CsLiY2O4 [P63/mmc] | r2SCAN | mean atomic volume 15.2 A^3/atom
LiMg2AlO4 [Cmmm] | r2SCAN | mean atomic volume 8.7 A^3/atom
Al12As [R-3m] | r2SCAN | mean atomic volume 16.2 A^3/atom
NbOCl3 [P-421m] | r2SCAN+rVV10 | mean atomic volume 22.8 A^3/atom; vs experiment: volume = 23.43 Å³/atom (diffraction)
TlBO3 [Cmcm] | r2SCAN+rVV10 | mean atomic volume 11.9 A^3/atom
Y2Ni2PbBi [P-4m2] | r2SCAN | mean atomic volume 22.5 A^3/atom
Na2SnSe2 [Pnma] | r2SCAN+rVV10 | mean atomic volume 26.9 A^3/atom
PbFCl-type LaSeF [P4/nmm] | r2SCAN+rVV10 | mean atomic volume 20.4 A^3/atom
Cs3LuAs2 [Ibam] | r2SCAN | mean atomic volume 42.5 A^3/atom
RbMgGaF6 [F-43m] | r2SCAN | mean atomic volume 13.5 A^3/atom
Rh2TiSn [I4/mmm] | r2SCAN | mean atomic volume 15.5 A^3/atom
PtIn8O8 [Fm-3m] | r2SCAN | mean atomic volume 15.9 A^3/atom